We ran PBEsol+U on Ce2NOCl (space group #156) and found that its calculated bandgap is 0.97 eV.
When FeS (iron monosulfide) (space group #194) is calculated with HSE06, the mean atomic volume is 13.1 Å³ per atom. Experiment gives FeS (P-62c) a volume of 15.11 Å³/atom (diffraction).